First-principles data

Compound  Space group  Case  Method  Remark  Ionization energy [eV]  experiment
alpha-AlCuBr4  -  (101) surface plane, film 10.0 angstroms in thickness  HSE06  -  6.96  -
BiTl5Se4  #12  (100) surface plane, film 8.4 angstroms in thickness  r2SCAN  -  4.40  -
AsSe2  #5  atomically thin sheet, 1-layer slab  r2SCAN  -  5.49  -
Ni2ZrCaSb2  #160  (11-20) surface plane, film 8.7 angstroms in thickness  HSE06  -  3.95  -
Hf4ZrS10  C2/m  sheet, 2 layers  LDA  -  6.53  -
InGa3Se3S  Pm  sheet, 2 layers  LDA  -  5.64  -
In3AsSSe2  #31  (100) surface plane, film 4.1 angstroms in thickness  BEEF-vdW  -  5.90  -
ZnBeS2  -  thin (010)-oriented layer, approximately 7 Å thick, {110} in cubic notation  r2SCAN  -  6.56  -
ordered Sc0.2In0.8N  #8  (010) surface plane, film 3.5 angstroms in thickness  HISS  -  5.56  -
CsScCdCl6  P312  (11-20) surface, 6.7 Å film  r2SCAN  -  7.77  -
ZnCd3S2Se2  #38  (010) surface plane, film 5.3 angstroms in thickness  PBEsol  -  4.93  -
GaAgTe2  #160  (11-20) surface plane, film 6.7 angstroms in thickness  HISS+SOC  -  5.72  -
HCoOCl  P63mc  (11-20) surface, 6.6 Å film  HSE06  -  7.89  -
Bi2AgO3F  #11  (010) surface plane, film 8.9 angstroms in thickness  HSE06  -  5.79  -
Cd3HgSe4  Pmn21  (010) surface, 14.9 Å film  LDA  -  5.66  -
InYI6  #5  atomically thin sheet, 1-layer slab  r2SCAN  -  6.81  -
ordered ZrSe1.5Te0.5  #9  atomically thin sheet, 2 layers thick  r2SCAN+D3(BJ)  -  5.51  -
TiSrO3  #11  (010) surface plane, film 7.7 angstroms in thickness  PBEsol  -  5.29  TiSrO3 (cubic perovskite, Pm-3m): ionisation energy = 7.5 eV ((001) face, photoelectron spectroscopy)
HfNAt  #59  atomically thin sheet, 1-layer slab  SCAN+rVV10  -  5.27  -
ReLi2Br6  #162  atomically thin sheet, 2 layers thick  HSE06  not the ground state  7.37  -
Ca2Pb  Pnma  (100) surface, 14.7 Å film  r2SCAN  -  2.76  -
TaZrScO6  #102  (100) surface plane, film 4.8 angstroms in thickness  TM  -  7.68  -
Pb2SrTe3  #164  (11-20) surface plane, film 11.5 angstroms in thickness  HISS  -  4.84  -
MoWS3Se  -  neutral vacant Se site in a sheet, periodic cell with 36 atoms  r2SCAN  doubtful  5.98  -
Ga2InSc2N5  #12  (010) surface plane, film 9.0 angstroms in thickness  r2SCAN  -  4.39  -
Ga2InPSb2  #8  (010) surface plane, film 8.5 angstroms in thickness  r2SCAN  -  4.92  -
Cu2YLaO4  #164  (11-20) surface plane, film 7.3 angstroms in thickness  HISS+SOC  -  5.17  -
Sn3TeSe8  #166  atomically thin sheet, 2 layers thick  r2SCAN+D3(BJ)  -  5.74  -
Cd3Mg2S3Se2  #44  (100) surface plane, film 6.2 angstroms in thickness  PBEsol  -  5.59  -
KCO2H  #63  (010) surface plane, film 10.2 angstroms in thickness  r2SCAN  -  6.52  -
Mg5CaAs4  #164  (11-20) surface plane, film 6.4 angstroms in thickness  r2SCAN  -  4.68  -
BiInSe2  #166  (10-10) surface plane, film 11.0 angstroms in thickness  HSE06  -  4.49  -